formula & space group & case & functional & remark & result & measured \\
\hline
monoclinic Al$_4$NP$_3$ & Cm, monoclinic & - & vdW-DF-cx & - & hole eff. mass (directional harmonic avg.) 0.370 m0 & - \\
TaIr2Cu & P4/mmm & - & PBEsol & - & elastic-constant Debye temperature T$_D$ 366.3 K & - \\
tetragonal Ba-Sc-Ag compound BaSc$_2$Ag$_3$ & P4/mmm, tetragonal & on the lattice of BaY2Ag3 & PBEsol & - & DOS near E$_F$ (about ±0.2 eV) 0.867 states/eV per atom; orientationally averaged unscreened plasma frequency 3.576 eV; bare in-plane plasma frequency ω$_p$,ab 4.011 eV; c-axis Drude plasma frequency 2.489 eV; (ρλ)_avg over directions 15.54 10⁻¹⁶ Ω m²; product of resistivity and electron mean free path in the ab plane 12.82 10⁻¹⁶ Ω m² & - \\
triclinic CsYIn$_2$BrCl$_5$ & P1, triclinic & - & HSE06 & - & formation energy from the elements -1.8 eV atom⁻¹ & - \\
CdSn3TeSSe2 & Amm2 & - & r2SCAN+rVV10+SOC & doubtful: it includes the strain energy of another functional's geometry & formation energy from the elements -0.4 eV atom⁻¹ & - \\
hexagonal Ni-In-Bi compound NiInBi & P6$_3$mc, hexagonal & - & r2SCAN+rVV10 & - & volume per atom 22 Å³/atom & - \\
cubic Ta-Cu-In compound TaCu$_2$In & Fm$\bar{3}$m, cubic & +2% biaxial strain in the (110) plane & LDA & - & DOS near E$_F$ (about ±0.2 eV) 0.526 states/eV per atom; avg. Fermi velocity v$_F$ 3.261 10⁵ m/s & - \\
3C-carborundum & F$\bar{4}$3m, cubic & - & GLLB-SC & - & calculated band gap E$_g$ 2.5 eV & band gap = 2.3 eV (3C, indirect) \\
A15 trimolybdenum silicide & - & - & HSE12s+SOC & - & DOS near E$_F$ (about ±0.4 eV) 0.404 states/eV per atom & - \\
monoclinic Y-Cu-In compound Y$_2$Cu$_3$In & Cm, monoclinic & - & r2SCAN & - & room-temperature resistivity 58 uOhm cm & - \\
monoclinic copper niobium oxide (CuNbO$_3$) & C2/m, monoclinic & +3% biaxial strain in the (100) plane, other dimensions held & HSE06 & - & calculated band gap E$_g$ 2.4 eV & unstrained CuNbO3 (C2/m): band gap = 2.0 eV \\
orthorhombic La-Pt-In compound La$_4$PtIn$_3$ & Pmm2, orthorhombic & - & r2SCAN & - & DOS near E$_F$ (about ±0.2 eV) 0.833 states/eV per atom & - \\
TiVGe & I4/mmm & +0.5% uniaxial strain along [100] & LDA & - & DOS near E$_F$ (about ±0.2 eV) 0.599 states/eV per atom & - \\
cubic Ti-Ni compound TiNi$_3$ & Pm$\bar{3}$m, cubic & on the lattice of TiRh3 & r2SCAN & - & average distance from each atom to its closest neighbor 2.702 Å; mean bond length between the Ni site and its 12 nearest neighbours 2.702 Å & - \\
Ba2MgAl7 & P-4m2 & on the lattice of Ba2ZnAl7 & r2SCAN & - & calculated band gap E$_g$ 0.0 eV & - \\
trigonal TlSiS$_3$ & P$\bar{3}$1m, trigonal & +0.5% biaxial strain in the (0001) plane & HSE06+D3(BJ) & - & calculated band gap E$_g$ 1.0 eV & - \\
trigonal Cd$_3$Zn$_3$SeTe$_5$ & P3m1, trigonal & - & PBEsol & - & single-crystal elastic constant C33 89.45 GPa; single-crystal elastic constant C44 14.04 GPa; Poisson's ratio ν$_H$ in the Hill approximation 0.336; longitudinal sound velocity v$_l$ (polycrystalline) 3.436 km s⁻¹; polycrystalline transverse sound velocity 1.710 km s⁻¹; elastic-constant Debye temperature T$_D$ 183.8 K & - \\
w-boron nitride & P6$_3$mc, hexagonal & - & PBEsol & without LO-TO splitting & highest phonon wavenumber at q = 0 (without LO–TO splitting) 1116 cm^-1 & BN (hexagonal, AA' stacking, P63/mmc): highest zone-centre phonon = 1367 cm⁻¹ (infrared spectroscopy) \\
orthorhombic ordered MnFeHf$_{0.5}$Zr$_{0.5}$Si$_2$ & C222, orthorhombic & +3.6% shear strain between [010] and [001] & r2SCAN & - & average distance from each atom to its closest neighbor 2.419 Å; d$_{min}$(Si–first shell) 2.300 Å; longest Si bond length in the first coordination shell 2.382 Å & - \\
cubic elemental tantalum & Im$\bar{3}$m, cubic & +2.25% shear strain between [110] and [001] & HSE12s & - & calculated band gap E$_g$ 0.0 eV & unstrained Ta (Im-3m): band gap = 0 eV (a metal, no gap) \\
tetragonal ordered Cs$_{0.5}$Rb$_{0.5}$CaP & P4mm, tetragonal & - & r2SCAN & - & frequency of the lowest Γ-point optical mode (negative values denote imaginary frequencies) 51.70 cm^-1; lattice thermal conductivity (κ$_{xx}$ + κ$_{yy}$ + κ$_{zz}$)/3 at 300 K 2.120 W/(m·K); lattice thermal conductivity perpendicular to the c axis at 300 K 2.768 W/(m·K); phonon thermal conductivity along the c-axis at 300 K 0.825 W/(m·K); lattice thermal conductivity (κ$_{xx}$ + κ$_{yy}$ + κ$_{zz}$)/3 at 300 K with one isotope per element 2.145 W/(m·K) & - \\
hexagonal CaCdNH & P6$_3$mc, hexagonal & - & SevenNet-0 (machine-learned potential) & without LO-TO splitting & highest phonon wavenumber at q = 0 (without LO–TO splitting) 1080 cm^-1 & - \\
tetragonal Ba$_2$Cd$_2$As$_2$O & I4/mmm, tetragonal & on the lattice of Ba2Mg2As2O & HSE06 & doubtful & calculated direct band gap 0.399 eV & - \\
monoclinic Eu-Pt compound Eu$_4$Pt & P2/m, monoclinic & - & HSE06 & - & net magnetic moment μ 5.8 μB per atom & - \\